How well do first-principles methods describe C5H4MgN2O5 (P21)?

Volume. Calculations give 9.75 Å³/atom with r²SCAN+rVV10. Experiment gives 10.06 Å³/atom (293 K, diffraction).